Simulation summary

When LiYNiSn in F-43m is calculated with r2SCAN+rVV10, the volume is 17.2 Å³/atom.
When boron oxyfluoride in Pca21, No. 29 is calculated with r2SCAN, the volume is 9.6 Å³/atom.
We ran r2SCAN on InSrAsO in R3m, No. 160 and found that its volume is 23.5 Å³/atom.
We ran r2SCAN+rVV10 on MnSbO4 in Cmmm, No. 65 and found that its volume is 11.2 Å³/atom.
We ran r2SCAN on CdPd2Lu in Fm-3m, No. 225 and found that its volume is 18.3 Å³/atom.
We ran r2SCAN on Ag16O5 in P-42m, No. 111 and found that its volume is 17.4 Å³/atom.
When CrBaF8 in P-1, No. 2 is calculated with r2SCAN+rVV10, the volume is 13.0 Å³/atom.
When Li5Cu3Co2O10 in C2/m is calculated with r2SCAN+U, the volume is 8.8 Å³/atom.
We ran r2SCAN on platinum monoboride in P63/mmc, No. 194 and found that its volume is 12.1 Å³/atom.
We ran r2SCAN on NiAs-type PtSb in P63/mmc and found that its volume is 20.9 Å³/atom. As measured, it has a volume of 20.10 Å³/atom (diffraction).
When SnAuAs in P213, No. 198 is calculated with r2SCAN+rVV10, the volume is 21.9 Å³/atom.
We ran r2SCAN on Pb3Pt2Li in R3m, No. 160 and found that its volume is 23.5 Å³/atom.
When GeSeS in I212121, No. 24 is calculated with HSE06, the volume is 26.7 Å³/atom.
When carbon in Fd-3m, No. 227 is calculated with r2SCAN, the volume is 5.6 Å³/atom. In experiments on it, the volume is 5.67 Å³/atom (303 K, diffraction).
When Mn2WB4 in Immm, No. 71 is calculated with r2SCAN, the volume is 8.5 Å³/atom.
When InCdMgLi in Pmn21, No. 31 is calculated with r2SCAN, the volume is 20.4 Å³/atom.
When BiPb2Hg3Sr3 in P3m1, No. 156 is calculated with r2SCAN, the volume is 31.8 Å³/atom.
When zinc selenate in Pnma, No. 62 is calculated with r2SCAN+rVV10, the volume is 12.2 Å³/atom.
When B2 CoFe is calculated with r2SCAN, the volume is 11.4 Å³/atom. In experiments on it, the volume is 11.66 Å³/atom (diffraction).
When SrFe2Al6Si3 in P6/mmm is calculated with r2SCAN, the volume is 16.4 Å³/atom.
We ran PBEsol on RbSc3Bi2Te2 in R-3m and found that its volume is 29.6 Å³/atom.
We ran r2SCAN+rVV10 on BiSrBa in I4/mmm, No. 139 and found that its volume is 42.0 Å³/atom.
We ran PBE on SnRhScLi in F-43m, No. 216 and found that its volume is 17.0 Å³/atom.
When KH4ClF4 in P4/nbm is calculated with r2SCAN+rVV10, the volume is 14.5 Å³/atom.